Crystal; Symmetry; System; Theory; Remark; Result; measured
rhombohedral NbTiO4; R-3m, #166; -; GGA-PBE; -; "density of states within about 0.2 eV of the Fermi energy 0.657 states/eV per atom; spin polarization near EF 97.23 %; maximum site-projected spin moment 0.489 μB"; -
rock-salt hafnium(IV) carbide; Fm-3m, #225; -; GGA-PBE; -; volume per atom 12.5 Å³ per atom; -
orthorhombic CuAgMg; Imma, #74; +2% strain along the [010] axis, no transverse cell relaxation; PET-OMAD-S (machine-learned potential); -; "total energy per atom referenced to zero strain 2.741 meV/atom; σ_uniaxial (tensile > 0) 2.614 GPa"; -
orthorhombic Al4TiNi2Co; Pmmm, #47; -; GGA-PBE; -; ΔEf -0.48 eV per atom; -
trigonal Bi2Pt3; P-3m1, #164; -; PET-OMAD-S (machine-learned potential); -; volume per atom 21.4 Å³ per atom; -
Fe6SnGe2Si3; P3m1; +3.6% uniaxial strain along [0001]; GGA-PBEsol; -; "density of states within about 0.4 eV of the Fermi energy 0.838 states/eV per atom; spin polarization near EF -56.53 %; maximum site-projected spin moment 1.284 μB; σ_uniaxial (tensile > 0) 7.660 GPa"; -
orthorhombic Ta2O5 (ditantalum pentoxide); Cmmm, #65; (001) plane strained biaxially by +0.8%; GGA-PBEsol; doubtful; me* 0.38 m₀; -
Zn2HfSnN4; Pc; -; GGA-PBE; -; me* 0.21 m₀; -
orthorhombic Sn2MoTaS8; Pmm2, #25; (010) plane strained biaxially by +0.5%; r2SCAN+D3(BJ); -; "maximum distance from Ta to its first-shell neighbors 2.477 angstrom; out-of-plane strain normal to (010) -0.224 %"; -
monoclinic Sn2CdZnO6; Cm, #8; -2.25% [001] uniaxial strain; PBE0@PBE; -; calculated direct band gap 3.216 eV; -
trigonal Pt2TaS4Se2; P-3m1, #164; lattice fixed to that of TaSn2S4Se2; LDA; -; calculated energy band gap 0.00 eV; -
monoclinic In8P3As5; Pm, #6; Pm configuration, 46% heteroatomic pairs; r²SCAN; -; volume per atom 27.4 Å³ per atom; -
cubic SnTiSr2O6; Fm-3m, #225; (001) plane strained biaxially by -1%; GGA-PBEsol; -; "crystal density 5.857 g/cm³; average distance from each atom to its closest neighbor 2.112 angstrom; shortest Sn nearest-neighbour distance 2.014 angstrom; maximum distance from Sn to its first-shell neighbors 2.044 angstrom; out-of-plane strain normal to (001) 0.619 %"; -
cubic caesium lead bromide; -; -; GGA-PBEsol; -; ΔEf -1.40 eV per atom; -
trigonal Be2MgAs2; P-3m1, #164; -; HSE06@PBE; -; calculated direct band gap 3.262 eV; -
trigonal ZrSi3C2Ge2; P3m1, #156; -; WC; doubtful: it includes the strain energy of another functional's geometry; ΔEf 0.11 eV per atom; -
trigonal Al3AsSb2; P3m1, #156; -; r2SCAN+rVV10; -; ΔEf -0.31 eV per atom; -
tetragonal NiNaRbF4; I4mm, #107; lattice fixed to that of KNaNiF4; GGA-PBEsol; -; "average distance from each atom to its closest neighbor 2.105 angstrom; average distance from the Rb site to its 9 nearest neighbors 2.761 angstrom"; -
zinc-blende gallium monophosphide; F-43m, #216; -; GGA-PBE; -; volume per atom 20.9 Å³ per atom; volume 20.24 Å³/atom (diffraction)
cubic ZrHfSnPbO6; F-43m, #216; -; MACE-MPA-0 (machine-learned potential); -; wavenumber of the lowest-lying optical phonon at the Brillouin zone centre (negative if imaginary) -192.9 cm-1; -
monoclinic SnGeO4; P21/c, #14; (001) plane strained biaxially by +0.5%; rigid-ion Morse (force field); -; volume per atom 10.7 Å³ per atom; -
orthorhombic AlYN2; Ima2, #46; -; GGA-PBE; -; me* 0.26 m₀; -
Rh3Pb2Se2; R-3m; -; GGA-PBE; -; volume per atom 21.1 Å³ per atom; -
orthorhombic ZrBaTe3; Pnma, #62; -; PET-OMAD-S (machine-learned potential); -; volume per atom 32.2 Å³ per atom; -